Calculated properties

| Crystal | Space group | Case | Method | Result | lab value |
|---|---|---|---|---|---|
| wurtzite ZnS | P63mc | - | PBE+D3(BJ) | C33 147.1 GPa; C44 26.74 GPa; Poisson's ratio ν_H in the Hill approximation 0.314; speed of sound (longitudinal, polycrystalline) 5.370 km s⁻¹; transverse acoustic velocity v_T in polycrystalline form 2.795 km s⁻¹; Debye temperature derived from elastic moduli 345.5 K | C33 = 138 GPa (single crystal, ultrasonic), C44 = 28.6 GPa, Poisson's ratio = 0.31 (single crystal); ZnS (F-43m): transverse speed of sound = 2.776 km/s (295 K, Voigt-Reuss-Hill average of measured elastic constants); ZnS (phase not stated): Debye temperature = 315 K; ZnS (β, F-43m): longitudinal speed of sound = 5.51 km/s |
| Zn6S3SeTe2 | P3m1 | +1.6% biaxial strain in the (0001) plane, other dimensions held | DFT-PBE | electron effective mass m* 0.13 mₑ | - |
| hafnium trisulphide (HfS3) | P2_1/m, monoclinic | - | PBE+D3(BJ) | bulk elastic modulus 45 GPa | - |
| YSc2Al3N6 | C2/m, monoclinic | +2% (001) biaxial strain, out-of-plane dimension fixed | DFT (LDA) | electron effective mass m* 0.36 mₑ | - |